LuPo (Fm-3m): theory against experiment

Volume. In the lab it is 29.20 Å³/atom (diffraction). Calculations give 32.5 Å³/atom with vdW-DF, 30.11 Å³/atom with r2SCAN+SOC, 29.02 Å³/atom with TM, 30.31 Å³/atom with HSE06, 29.02 Å³/atom with PBEsol, 30.19 Å³/atom with optB88-vdW, 29 Å³/atom with OFR2, 29.38 Å³/atom with r2SCAN+rVV10, 29.88 Å³/atom with PET-MAD-S 1.6 (machine-learned potential) and 29.92 Å³/atom with r2SCAN.

Lattice constant a. In the lab it is 6.159 Å (X-ray diffraction). Calculations give 6.148 Å with PBEsol and 6.209 Å with r2SCAN.